Compound  Symmetry  Method  Volume [Å³ per atom]  experimental value
Mg₂SnPBr₃  #164  r²SCAN+rVV10  25.0  -
alpha-MgH2  P42/mnm  r²SCANh  10.0  volume 10.27 Å³/atom (diffraction)
RbK₂LiGe₂Si₂  #62  r2SCAN meta-GGA  29.8  -
YFe  #166  r2SCAN meta-GGA  23.6  -